1. radium fluoride (311) surface (Fm-3m), 9.5 Å thick layer: HISS calculated smallest direct gap 7.093 eV
2. TlAsTe2 (R-3m): Hartree-Fock calculated band gap 4.33 eV; vs experiment: TlAsTe2 (amorphous): optical gap 0.62 eV (300 K)
3. PtPdSi4 (R-3m), (11-20) surface, 6.1 Å film: r2SCAN density of states within about 0.2 eV of the Fermi level 0.328 states/eV per atom
4. AgIn (P6/mmm), Pb dopant on an Ag site, on 1 of 18 sublattice sites: HSE06 substitution energy 1.05 eV
5. ordered AlP0.5As0.5 (Pca21), neutral vacant Al site (next to 3 As and 1 P), supercell size: 32 atoms: HSE06 calculated widest gap near the Fermi level 0.625 eV, calculated gap between filled and empty levels 0.000 eV
6. Fe2Co5Ni5 (C2/m): EAM (force field) volume 11.1 Å³/atom
7. NpRu2Si2 (I4/mmm): PBEsol volume 16.1 Å³/atom; vs experiment: volume 16.33 Å³/atom (diffraction)
8. Ti2RuRh (Fm-3m), (110) surface, 10.8 Å film: vdW-DF3-opt1 (remark: doubtful: it includes the strain energy of another functional's geometry) surface energy 2.28 J/m2